Computed values

Compound	Symmetry	Method	Result	measured
hexagonal GST-147	-	GW (G0W0 from r²SCAN)	computed minimum vertical gap between the valence and conduction bands 0.59 eV; Z_VBM 0.76; quasiparticle weight at the conduction band minimum 0.76	-
A-site-ordered perovskite CCTO	-	HSE06 hybrid DFT	computed minimum vertical gap between the valence and conduction bands 3.33 eV	smallest direct gap 2.2 eV (powder, optical absorption at room temperature)
ZnRhF₆	R3̄	HSE06 hybrid DFT	computed minimum vertical gap between the valence and conduction bands 2.24 eV	-
C₂₂H₈F₁₄N₂O₄	P1̄	HSE06 hybrid DFT	computed minimum vertical gap between the valence and conduction bands 2.95 eV; computed E_g^SOC 2.76 eV	-
Cs₃Br₂Cl	Immm	r²SCAN+rVV10	computed minimum vertical gap between the valence and conduction bands 4.92 eV	-
Rb5LaMo4O16	P2/m	HSE06 hybrid DFT	computed minimum vertical gap between the valence and conduction bands 5.49 eV; computed E_g^SOC 5.41 eV	-
KSrIrH₆	F4̄3m	HSE06 hybrid DFT	computed minimum vertical gap between the valence and conduction bands 4.59 eV; computed E_g^SOC 4.18 eV; computed spin-orbit-corrected direct band-gap energy 4.26 eV	-
Zn₃GaRhO₆	R3m	HSE06 hybrid DFT	computed minimum vertical gap between the valence and conduction bands 2.33 eV; computed E_g^SOC 2.31 eV	-
AgZnAlF₆	P3̄1c	HSE06 hybrid DFT	computed minimum vertical gap between the valence and conduction bands 4.65 eV; computed E_g^SOC 4.57 eV	-
Ba2NpTiS6	Fm-3m	HSE06 hybrid DFT	computed minimum vertical gap between the valence and conduction bands 1.12 eV	-
Zn4MnTe5	P3m1	HSE06 hybrid DFT	computed minimum vertical gap between the valence and conduction bands 2.30 eV; computed E_g^SOC 2.15 eV	-
TlPbLaBr6	P-31c	r²SCAN+rVV10	computed minimum vertical gap between the valence and conduction bands 3.59 eV; computed E_g^SOC 3.08 eV	-
KNaBeF₄	P2₁/m	HSE06 hybrid DFT	computed minimum vertical gap between the valence and conduction bands 9.51 eV; computed E_g^SOC 9.39 eV	-
Na₃CuF₇	Cm	HSE06 hybrid DFT	computed minimum vertical gap between the valence and conduction bands 1.73 eV	-
C₁₂H₁₀O₄PbS₂	C2/c	HSE06 hybrid DFT	computed minimum vertical gap between the valence and conduction bands 2.53 eV; computed E_g^SOC 2.49 eV; computed spin-orbit-corrected direct band-gap energy 2.51 eV	-
Ba3Sc2MoO9	P-3m1	HSE06 hybrid DFT	computed minimum vertical gap between the valence and conduction bands 3.26 eV; computed E_g^SOC 3.15 eV	-
C17H9Cl2NO3Pb	P-1	HSE06 hybrid DFT	computed minimum vertical gap between the valence and conduction bands 2.27 eV; computed E_g^SOC 2.27 eV; computed spin-orbit-corrected direct band-gap energy 2.27 eV	-
SrGeTeO₆	P312	GW (G0W0 from r²SCAN)	computed minimum vertical gap between the valence and conduction bands 6.32 eV; Z_VBM 0.78; quasiparticle weight at the conduction band minimum 0.84; computed E_g^SOC 6.12 eV; computed spin-orbit-corrected direct band-gap energy 6.31 eV	-
Ag6BiCl12	R-3	HSE06 hybrid DFT	computed minimum vertical gap between the valence and conduction bands 0.27 eV	-
Rb5RuO4F2	Amm2	HSE06 hybrid DFT	computed minimum vertical gap between the valence and conduction bands 1.89 eV	-
C₁₈H₁₈O₂	P1̄	r²SCAN+rVV10	computed minimum vertical gap between the valence and conduction bands 3.28 eV	-
C₈H₂₀Cl₄N₂Pb	P2₁/c	HSE06 hybrid DFT	computed minimum vertical gap between the valence and conduction bands 3.89 eV; computed E_g^SOC 3.05 eV; computed spin-orbit-corrected direct band-gap energy 3.05 eV	-
InTe (indium monotelluride)	R3̄m	HSE06 hybrid DFT	computed minimum vertical gap between the valence and conduction bands 0.96 eV; computed E_g^SOC 0.84 eV; computed spin-orbit-corrected direct band-gap energy 0.85 eV	InTe (I4/mcm): band gap 0.22 eV (polycrystal, optical absorption); InTe (tetragonal TlSe-type, I4/mcm): band gap 0.4 eV (77 K, scanning tunnelling spectroscopy)
Ra₂PdH₆	Cmce	HSE06 hybrid DFT	computed minimum vertical gap between the valence and conduction bands 2.88 eV; computed E_g^SOC 2.84 eV; computed spin-orbit-corrected direct band-gap energy 2.86 eV	-
AlCm₃TiS₇	P6₃	r2SCAN meta-GGA	computed minimum vertical gap between the valence and conduction bands 0.32 eV	-
NaLi₂AlF₆	R3	HSE06 hybrid DFT	computed minimum vertical gap between the valence and conduction bands 10.34 eV; computed E_g^SOC 10.21 eV	-
Li₂Cr₂TiS₆	C2/m	HSE06 hybrid DFT	computed minimum vertical gap between the valence and conduction bands 1.70 eV	-